Computed values

vdW-DF3-opt1 predicts that neutral antisite tin on the silicon sublattice (SnSi) (site 7 of 7) in triclinic Sn8Si7C [P1, No. 1] (cell size N_atoms = 32) has a density of states within about 0.4 eV of the Fermi level of 0.173 states/eV per atom.
rVV10 predicts that orthorhombic PdTe4 [Pmna, No. 53] has a density of states within about 0.4 eV of the Fermi level of 0.549 states/eV per atom.
PBEsol gives a (11-20)-oriented surface of anti-CdCl2-type diyttrium carbide (t_film = 7.1 Å) a work function of 2.79 eV. Experimentally, Y2C (R-3m) has a work function of 2.9 eV (polycrystal, photoelectron spectroscopy).
PBEsol predicts that a calcium atom occupying a strontium lattice site (CaSr) in orthorhombic Al2InMgSr [Imm2, No. 44] (1 in every 9 substituted) has a substitution energy of 0.23 eV.
r2SCAN predicts that a platinum atom occupying an iridium lattice site (PtIr) in tetragonal Ir4TaMg3 [P4/mmm, No. 123] (1 in every 16 substituted) has a density of states within about 0.4 eV of the Fermi level of 0.213 states/eV per atom.
BEEF-vdW gives an iron atom occupying a silicon lattice site (FeSi) in orthorhombic CuSiO3 (copper metasilicate) [Pmma, No. 51] (1 in every 6 substituted) (remark: not the ground state) a net spin moment of the cell of 4 μB and a largest spin moment on one atom of 3.445 μB.
r2SCAN predicts that the (100) surface of BeZn3Se4 [I-42m] (5.5 Å film) has a surface energy of 1.15 J/m2.
HSE06 predicts that the (110) surface of MgY2F8 [C2/m] (11.0 Å film) has a mean distance to the nearest neighbour of 2.032 Å, a distance between the film's outermost nuclei of 10.72 Å and a shortest distance between two atoms of 1.887 Å.
HSE12 gives monoclinic NiCoZr2 [P21/m, No. 11] a density of states within about 0.2 eV of the Fermi level of 0.609 states/eV per atom.
HISS gives a (100)-oriented surface of tetragonal RbCl2 [I4/mmm, No. 139] (t_film = 6.7 Å) an ionization potential of 6.48 eV.
r2SCAN gives cubic PbCu3Nb12 [Fm-3, No. 202] a density of states within about 0.4 eV of the Fermi level of 1.194 states/eV per atom and an energy of mixing from Nb3Cu and Nb3Pb in the Pm-3n structure of 34.59 meV/atom.
r2SCAN-L predicts that a (101)-oriented surface of tetragonal GaAuSe2 [I-42m, No. 121] (t_film = 15.4 Å) (remark: doubtful: it includes the strain energy of another functional's geometry) has a surface energy of 0.25 J/m2.